DFT (r2SCAN) run on V5O12 [No. 82] (remark: the magnetic order is undecided) finished: largest atomic moment = 0.21 μB, magnetisation = 0.06 T, size of the spin polarisation at Fermi level = 94 %, lead of parallel spins over the best other order = -1 meV per magnetic atom
hybrid DFT (HSE06) run on Cd2Ru2O7 [Fd-3m] finished: largest atomic moment = 1.51 μB, magnetisation = 0.00 T, lead of parallel spins over the best other order = -65 meV per magnetic atom
DFT (r2SCAN) run on Cu3Co6Se8 [No. 166] finished: largest atomic moment = 2.05 μB, magnetisation = 0.00 T, size of the spin polarisation at Fermi level = 0.00 %, lead of parallel spins over the best other order = -154.6 meV per magnetic atom
DFT (r2SCAN) run on GeNb2O5 [No. 2] (remark: the magnetic order is undecided) finished: largest atomic moment = 0.10 μB, magnetisation = 0.01 T, size of the spin polarisation at Fermi level = 15 %
DFT (r2SCAN) run on TiIn2Sn [No. 123] (remark: the magnetic order is undecided) finished: largest atomic moment = 0.42 μB, magnetisation = 0.00 T, size of the spin polarisation at Fermi level = 0.00 %, lead of parallel spins over the best other order = -3 meV per magnetic atom
r²SCAN+rVV10 run on La3MoS6 [No. 58] finished: largest atomic moment = 1.97 μB, magnetisation = 0.00 T, lead of parallel spins over the best other order = -16 meV per magnetic atom
r²SCAN+U+rVV10 run on ZrV2O5 [Cmcm] finished: largest atomic moment = 1.49 μB, magnetisation = 0.00 T, lead of parallel spins over the best other order = -11 meV per magnetic atom
r²SCAN+U+rVV10 run on CrSnF7 [No. 20] finished: largest atomic moment = 2.40 μB, magnetisation = 0.00 T, lead of parallel spins over the best other order = -10 meV per magnetic atom
DFT (r2SCAN) run on Ba3Mn3Hg2As3 [No. 129] finished: largest atomic moment = 3.93 μB, magnetisation = 0.00 T, size of the spin polarisation at Fermi level = 0.00 %, lead of parallel spins over the best other order = -274 meV per magnetic atom
r²SCAN+U run on h-yttrium manganate [No. 185] (remark: the magnetic order is undecided) finished: largest atomic moment = 3.27 μB, magnetisation = 0.25 T, lead of parallel spins over the best other order = -15 meV per magnetic atom [experimental value: ordered moment = 2.9 μB (hexagonal, for Mn, 30 K, neutron powder diffraction); YMnO3 (hexagonal, P63cm): saturation moment per atom = 0.04 μB (in a saturating field, average per Mn over oxygen-deficient strained film on Al2O3 with coexisting ferromagnetic and antiferromagnetic regions, SQUID magnetometry)]
r²SCAN+U+rVV10 run on MnFeGeO4 [No. 62] finished: largest atomic moment = 4.23 μB, magnetisation = 0.00 T, lead of parallel spins over the best other order = -23.9 meV per magnetic atom
DFT (r2SCAN) run on Th4FeC3 [No. 38] finished: largest atomic moment = 1.68 μB, magnetisation = 0.00 T, size of the spin polarisation at Fermi level = 0.00 %, lead of parallel spins over the best other order = -14.6 meV per magnetic atom
r²SCAN+U run on CrRh3O6 [Pc] finished: largest atomic moment = 2.40 μB, magnetisation = 0.00 T, lead of parallel spins over the best other order = -3 meV per magnetic atom
r²SCAN+U run on Ni2In2O5 [P-3m1] finished: largest atomic moment = 1.69 μB, magnetisation = 0.00 T, lead of parallel spins over the best other order = -46 meV per magnetic atom
r²SCAN+U run on CaFeScO4 [P4122] finished: largest atomic moment = 3.86 μB, magnetisation = 0.00 T, lead of parallel spins over the best other order = -7 meV per magnetic atom
DFT (r2SCAN) run on Mn3TaN4 [No. 215] finished: largest atomic moment = 3.48 μB, magnetisation = 0.47 T, size of the spin polarisation at Fermi level = 100 %, lead of parallel spins over the best other order = -313 meV per magnetic atom